Simulation summary

According to r2SCAN meta-GGA, BaTe4O9 [C2/c] has an energy of the next band above the CBM at the same k-point, relative to the CBM of 0.08 eV, a minimum VB1–VB2 splitting over states near the VBM of 0.00 eV, an effective hole mass m_h* along the direction of smallest mass of 1.24 m0, an effective hole mass m_h* along the direction of largest mass of 11.18 m0, an abs(E_v↑ − E_v↓) of 0.00 eV and a splitting between the top two valence bands at the VBM of 0.11 eV.
According to r2SCAN meta-GGA, Li2SiS3(100) [Cmc21] has an ionization energy of 6.1 eV.
At the Eliashberg theory (on r2SCAN's linear response, with PBEsol's spin-orbit correction) level, TaVW [Imma] shows a linear specific heat coefficient γ_el (r2SCAN, incl. any SOC correction) of 3.95 mJ/(mol K²), an anisotropic Eliashberg Tc with the r2SCAN functional (incl. SOC correction, if any) of 0.0 K, an electron-phonon mass enhancement parameter λ at the r2SCAN level, after any spin-orbit coupling correction of 0.24, an isotropic Eliashberg T_c (r2SCAN, SOC-corrected where applicable) of 0.0 K, a λ_ep⟨(ħω)²⟩ of 163.4 meV² and an Allen-Dynes logarithmic average frequency ω_ln (r2SCAN, any SOC correction included) of 22.1 meV.
At the HSE06 hybrid DFT level, SbI3Br2Cl6 [P-1] shows a calculated direct band gap of 1.84 eV.
According to r2SCAN meta-GGA, SrNiPdBi2 [P21/m] has an intraband plasma energy at the r2SCAN level of 3.85 eV, a line resistivity at 8 nm linewidth and 300 K (square cross-section, r2SCAN) of 45.8 uOhm cm, a phonon contribution to the resistivity at 77 K (Ziman formula, r2SCAN meta-GGA) of 7.39 uOhm cm, a Drude transport lifetime τ_tr at T = 300 K of 9.62 fs, a phonon-limited (1/ρ)(dρ/dT) at T = 300 K from r2SCAN of 0.343 % per K and a maximum-to-minimum directional resistivity ratio from the r²SCAN functional of 2.20.
According to r2SCAN meta-GGA, Zr2Cd3 [I4/mmm] has a formation energy from the elements of -0.1 eV atom⁻¹.
As measured, BaFe2OS2 (Pmmn) has an ordered moment of 3.17 μB (for Fe, 1.8 K, neutron powder diffraction). According to r2SCAN meta-GGA, BaFe2OS2 [Pmmn] has a max. atomic moment of 2.94 μ_B, a μ_0M of 0.00 T and a ferromagnetic stabilization energy relative to the lowest competing magnetic order of -96 meV per magnetic atom.
At the HSE06, on the structure from r2SCAN, of the electrons alone, at long wavelengths level, Gd2ZrO5 [Cmcm] shows a birefringence Δn of 0.046 and a refractive index n of 1.882.
At the r2SCAN meta-GGA level, Zr3Tc2Pd [P4/mmm] shows a net magnetic moment μ of 0.0 μB/atom.
According to r2SCAN+rVV10, the (230) surface of BeAl2SiN4 [Pc] (remark: may be polar) has a surface energy σ of 2.6 J m⁻².
When VO(PO4) (phase not stated) is measured, the formation enthalpy is -1658.5 kJ/mol (298 K). At the r2SCAN meta-GGA level, vanadyl phosphate [P4/n] shows a formation energy from the elements of -2.4 eV atom⁻¹.
According to r2SCAN+rVV10, Ba2Cu2ThSe5 [C2/m] has a r2SCAN phonon thermal conductivity in the a direction at 300 K from Boltzmann transport theory of 1.48 W/m·K, a lattice contribution to the thermal conductivity along b at 300 K (Boltzmann transport, r2SCAN meta-GGA) of 2.55 W/m·K, a lattice thermal conductivity along the c axis at 300 K (BTE, r2SCAN) of 1.52 W/m·K, a MFP below which phonons contribute 50% of κ_lat at 300 K (r²SCAN, BTE) of 28.3 nm, an isotopically pure average lattice thermal conductivity at 300 K (r2SCAN, BTE) of 1.85 W/m·K and a four-phonon contribution to the total scattering rate of heat-carrying phonons at 300 K (BTE, r2SCAN) of 8.8 %.
According to r2SCAN meta-GGA, B2 YMg(310) [Pm-3m] has a surface energy σ of 1.1 J m⁻².
At the r2SCAN meta-GGA level, Fe7Co2 [P-3m1] shows a max. atomic moment of 2.89 μ_B, a μ_0M of 2.49 T, a spin polarization ratio at the Fermi energy (absolute value) of 23 % and a ferromagnetic stabilization energy relative to the lowest competing magnetic order of 150 meV per magnetic atom.
At the r2SCAN meta-GGA level, cesium tellurate(001) [Pnma] shows an ionization energy of 5.8 eV.
According to PBEsol, with the gap widened to HSE06's, scandium aluminate perovskite has a high-frequency dielectric constant with the band gap corrected to the HSE06 value of 3.9 and a static permittivity ε_s (HSE06-corrected band gap) of 18.7.
According to r2SCAN+rVV10, Cs2SrP2O7(010) [C2/c] has a surface energy σ of 0.7 J m⁻².
At the HSE06 hybrid DFT level, BaLu2O4 [Cmcm] shows a largest principal value of the lattice thermal conductivity tensor at 300 K (HSE06, phonon BTE) of 9.27 W/m·K.
According to r2SCAN meta-GGA, Zr4CuGa [I422] has a mean atomic volume of 20 Å³ per atom.
At the r2SCAN meta-GGA level, Pt3Au2 [R-3m] shows a formation energy from the elements of 0.0 eV atom⁻¹.
At the r2SCAN meta-GGA level, Mn3Ni9Ga4 [Pm-3m] shows a net magnetic moment μ of 0.9 μB/atom.
According to r2SCAN meta-GGA, lithium samarium molybdate(114) [I-4] (remark: perhaps lowered by a distortion) has a surface energy σ of 0.6 J m⁻².
According to r2SCAN, from the Fermi surface, SrAl2Si2 [P-3m1] has a mean intraband plasma frequency of 1.19 eV.
At the Boltzmann equation in r2SCAN level, RbYTe2 [P63/mmc] shows a Wigner coherence term as a fraction of the total lattice thermal conductivity at 300 K (r2SCAN, Boltzmann transport) of 3.45 %, a max/min LTC anisotropy at 300 K (DFT-r2SCAN + BTE) of 1.89, a minimum principal component of κ_ph(300 K) from the BTE at the r²SCAN level of 1.48 W/m·K, a r2SCAN Boltzmann-equation mean phonon linewidth relative to frequency at 300 K of 1.51 % and an average lattice thermal conductivity at 300 K (r2SCAN) of 2.36 W/m·K.
According to r2SCAN meta-GGA, ZnBe2S3(100) [Fdd2] has an ionization energy of 6.6 eV.
At the ensemble Monte Carlo (on r2SCAN's valleys corrected by HSE06) level, iridarsenite (iridium diarsenide) shows an electron mobility parallel to the electric field (Monte Carlo) of 16 cm²/(V s), an average carrier energy for electrons under a 100 kV/cm applied field of 0.048 eV, an electron v_avg from x = 0 to 50 nm under an applied field of 100 kV/cm of 0.13 10⁷ cm/s and an electron drift velocity under an applied field of 100 kV/cm of 0.13 10⁷ cm/s.
At the r2SCAN meta-GGA level, Mn3In2Cl8(111) [C2/m] shows a surface energy σ of 0.1 J m⁻².
According to r2SCAN meta-GGA, Ca2ZnGa3 [Cm] has a mean atomic volume of 21 Å³ per atom.
At the PBEsol, with HSE06's band energies level, Cd2SnGeP4 [I-4] shows an acoustic-mode share of the resistance to electron transport, to the nearest 5 percent of 0.00 %, a momentum relaxation time τ_m of electrons of 250 fs, an electron mobility μ_e along the most favorable axis, from full electron–phonon matrix elements of 4300 cm²/(V s), an n-type Seebeck coefficient magnitude predicted by that model for 10¹⁸ carriers/cm³ of 170 μV/K, a DOS effective mass m*_d of electrons with HSE06 band energies of 0.10 m0 and an electron mobility perpendicular to the c axis in a tetragonal, trigonal or hexagonal crystal of 3900 cm²/(V s).
At the r2SCAN, with independent particles level, NaIrIn5 [P4/mmm] shows an imaginary refractive index k of the film at 193 nm of 1.84 and a film RI at 193 nm of 0.79.
At the HSE06 hybrid DFT level, Ca3Ag2Zn2P4 [P-3m1] shows a calculated direct band gap of 0.11 eV, a calculated SOC-corrected band gap of 0.11 eV, a ρ_calc of 4.36 g/cc and a decomposition energy ΔE_d (compound minus competing phases) of 44 meV/atom.
At the HSE06 hybrid DFT level, K2Zn3Se4 [Ibam] shows a N_v*K* (electrons, HSE06) of 1, a HSE06 electron effective mass along the lightest direction of 0.21 m0, a m_e* (HSE06, heaviest direction) of 0.23 m0, a HSE06 minimum direct CB1–CB2 splitting near the CBM of 1.02 eV, an assured electron complexity factor (HSE06) of 0.96 and an assured conduction-band density of states effective mass at the HSE06 level of 0.22 m0.